Cu2InAlTe4 (space group No. 82), germanium-for-indium substitution, on 1 of 5 sublattice sites by r2SCAN+D3(BJ)-ATM => highest spin magnetic moment among all atomic sites 0.090 μ_B
UVC2 (100) surface (space group No. 62), film thickness 13.8 Å by GGA-PBEsol => magnetic moment per atom 0.14 μB per atom
Sc2Pd3Sn2 (11-20) surface (space group No. 160), film thickness 6.8 Å by r²SCAN => E_vac − E_F 4.03 eV
Si3GeS4Se4 (space group No. 1) by HSE12 (remark: doubtful: it includes the strain energy of another functional's geometry) => energy of mixing ΔE_mix (reference states: SiSSe and GeSSe, both in space group P21/c) -0.211 meV per atom
SrCaO2 (space group No. 141) by r²SCAN => cell volume per atom 15.6 Å3/atom
Ga5Al3N8 (space group No. 160), oxygen-for-nitrogen substitution (site 3 of 8), 12.5% O-doped by GGA-PBEsol => calculated max. energy gap near E_F 0.664 eV, calculated energy gap between occupied and unoccupied states 0.000 eV
hexagonal barium titanate (space group No. 194), hydrogen-for-oxygen substitution (site 1 of 2), on 1 of 18 sublattice sites by HSE06 => calculated max. energy gap near E_F 3.410 eV, calculated energy gap between occupied and unoccupied states 0.000 eV [measured: undoped BaTiO3 (tetragonal perovskite): band gap 3.2 eV (approximate value)]
InAu2SbBi2 (11-20) surface (space group No. 160), film thickness 9.4 Å by mBEEF (remark: doubtful: it includes the strain energy of another functional's geometry) => γ_surf 0.45 J m⁻²
PtPd2Ge4 (space group R-3m), (11-20) surface, 9.8 Å film by GGA-PBEsol => γ_surf 1.07 J m⁻²
tin monoxide (010) surface (space group No. 19), film thickness 13.6 Å by HSE06 => calculated band gap 1.77 eV [measured: bulk SnO (P4/nmm): band gap 0.7 eV]
MnPt2Se6 (space group No. 12), nanosheet, layer number N = 1 by PBEsol+DMFT => maximum long-time d-shell magnetic moment in the paramagnetic phase 3.402 μ_B, largest equal-time local magnetic moment of any d shell 3.607 μ_B
VMnFeAl (110) surface (space group No. 216), film thickness 8.0 Å by vdW-DF2 (remark: doubtful) => E_vac − E_F 4.54 eV
InAuAs2 (010) surface (space group No. 12), film thickness 5.5 Å by HISS (remark: doubtful: it includes the strain energy of another functional's geometry) => γ_surf 0.81 J m⁻²
Ru7Co3 (space group No. 187), gallium-for-cobalt substitution (site 2 of 2), 16.7% Ga-doped by r²SCAN => lattice parameter a 2.687 Å, lattice parameter c 20.74 Å, mean dopant–neighbour distance over the 12 closest atoms 2.659 Å, relative change in volume per atom 1.204 %
TiCoAl (space group I4mm), (100) surface, 5.6 Å film by BEEF-vdW => E_vac − E_F 4.01 eV
CV2 (space group No. 164), bismuth-for-vanadium substitution, on 1 of 18 sublattice sites by GGA-PBEsol => electronic density of states near the Fermi level (within about 0.4 eV) 0.568 states/eV per atom
SrCa5Zn4 (space group No. 123) by r2SCAN+rVV10 (remark: doubtful: it includes the strain energy of another functional's geometry) => ΔH_f -0.16 eV/atom
Sc2InN3 (space group No. 123), selenium-for-nitrogen substitution (next to 1 In and 5 Sc), on 1 of 24 sublattice sites by r²SCAN => lattice parameter a 3.248 Å, lattice parameter c 13.86 Å, mean dopant–neighbour distance over the 6 closest atoms 2.493 Å, relative change in volume per atom 3.024 %
RaFAt (space group P4/nmm), O substituting for F, 1 in 8 by r2SCAN+D4 => net spin magnetic moment per cell 1 μ_B, highest spin magnetic moment among all atomic sites 0.758 μ_B
Sn4S5Te3 (space group No. 156), chlorine-for-sulfur substitution (site 4 of 5), on 1 of 15 sublattice sites by revTPSS => electronic density of states near the Fermi level (within about 0.4 eV) 0.375 states/eV per atom
rock salt indium nitride (space group No. 225) by GGA-PBEsol => compression modulus 179 GPa [measured: bulk modulus 163 GPa (rock-salt, high-pressure phase, zero-pressure value, energy-dispersive XRD)]
Be2ZnCdSTe3 (space group No. 5) by r²SCAN => m_e* 0.27 mₑ
X2-Y2SiO5 (space group C2/c), Pb substituting for Y (6-fold site), 1 in 8 by r²SCAN => lattice parameter a 14.46 Å, lattice parameter b 6.789 Å, lattice parameter c 10.45 Å, mean dopant–neighbour distance over the 6 closest atoms 2.354 Å, relative change in volume per atom 1.193 %
Nb5S4 (101) surface (space group No. 87), film thickness 6.2 Å by GGA-PBEsol => γ_surf 1.67 J m⁻²